Simulation summary

## Ca2PtGaO6 (space group R-3), at 12 GPa
PBEsol results
calculated electronic band gap: 0.00 eV

## AlInSi2S6 (space group Cm), +2.4% uniaxial strain along [100], other dimensions held
r²SCAN+D3(BJ) results
lowest zone-center optical phonon frequency (negative if imaginary): 66.19 cm⁻¹

## ZnGa2 (space group Fm-3m)
PBEsol results
E_f: 0.03 eV per atom

## ScAgCuIn (space group F-43m)
r2SCAN results
volume per atom: 17.7 Å³ per atom

## Rb2TeO4 (rubidium tellurate) (space group I4/mmm)
HSE06 results
calculated lowest direct bandgap: 3.670 eV

## W7Ge (space group Pm-3)
r2SCAN results
density: 17.85 g/cc
nearest-neighbor distance averaged over all atoms: 2.581 Å
a-axis lattice constant: 5.019 Å
average distance from the W site to the atoms in its nearest-neighbour shell: 2.903 Å

## KCdBiCl6 (space group P312)
HSE06 results
calculated electronic band gap: 4.95 eV

## LaTi2Ga2 (space group I4/mmm)
HSE06 results
remark: doubtful
volume per atom: 21.5 Å³ per atom

## nadorite (PbSbO2Cl)
MACE-MPA-0 (machine-learned potential) results
volume per atom: 20.0 Å³ per atom
expt.: volume 18.69 Å³/atom (diffraction)

## YNiInSi2 (space group I-4m2)
PBEsol results
volume per atom: 17.2 Å³ per atom

## HfZr2SiO8 (space group I-42m), at 20 GPa
PBEsol results
volume per atom: 9.8 Å³ per atom

## monoclinic gallium sesquisulfide, at 4 GPa
MN12-SX results
calculated electronic band gap: 3.25 eV
expt.: Ga2S3 (Cc) at ambient pressure: band gap 3.2 eV